First-principles data

crystal & functional & volume [Å³ per atom] & experiment \\
\hline
rock salt LiBr & DFT-PBEsol & 19.8 & volume 20.81 Å³/atom (diffraction) \\